First-principles data

Experimentally, Mn3GaC (Pm-3m) has a volume of 11.83 Å³/atom (diffraction). According to MACE-MPA-0 (machine-learned potential), antiperovskite Mn3GaC [Pm-3m] has a volume per atom of 12 Å³/atom.

In the lab, SiC (P63mc) shows a volume of 10.34 Å³/atom (diffraction). At the SevenNet-l3i5 (machine-learned potential) level, wurtzite silicon carbide shows a volume per atom of 11 Å³/atom.

At the SevenNet-0 (machine-learned potential) level, VTa<sub>3</sub>O<sub>8</sub> [C222] (remark: doubtful: it relaxed to a cell whose proportions differ from the given one's by over 8%) shows a volume per atom of 13 Å³/atom.

According to r2SCAN, KNa3In4Te8 [P422] has a volume per atom of 33 Å³/atom.

As measured, SnTe (Fm-3m) has a volume of 31.11 Å³/atom (diffraction). According to SevenNet-l3i5 (machine-learned potential), rock-salt SnTe [Fm-3m] has a volume per atom of 33 Å³/atom.

According to MACE-MPA-0 (machine-learned potential), ordered SrHf<sub>0.5</sub>Zr<sub>0.5</sub>O<sub>3</sub> [P4/mmm] has a volume per atom of 14 Å³/atom.

According to PBEsol, wurtzite tin carbide has a volume per atom of 16 Å³/atom.

At the PBE level, Sn<sub>2</sub>HfSiO<sub>8</sub> [P-1] shows a volume per atom of 10 Å³/atom.

At the PBEsol level, VTl<sub>3</sub>Se<sub>2</sub>S<sub>2</sub> [Fmm2] shows a volume per atom of 27 Å³/atom.

At the SevenNet-0 (machine-learned potential) level, Sc2Al2SiO8 [Cm] shows a volume per atom of 11 Å³/atom.

At the PET-MAD-S 1.6 (machine-learned potential) level, AlBN<sub>2</sub> [P3m1] shows a volume per atom of 8 Å³/atom.

At the PET-MAD-S 1.6 (machine-learned potential) level, Zr<sub>2</sub>CSn MAX phase shows a volume per atom of 18 Å³/atom.

At the Stillinger-Weber (force field) level, trigonal Cd3SSeTe [No. 156] shows a volume per atom of 29 Å³/atom.

At the PET-OMAD-S (machine-learned potential) level, wurtzite germanium carbide [P6<sub>3</sub>mc] shows a volume per atom of 12 Å³/atom.

According to PET-MAD-S 1.6 (machine-learned potential), ScNaKCsF<sub>6</sub> [Pmmm] has a volume per atom of 16 Å³/atom.

According to PBEsol, BaPb3 [R-3m] has a volume per atom of 33 Å³/atom.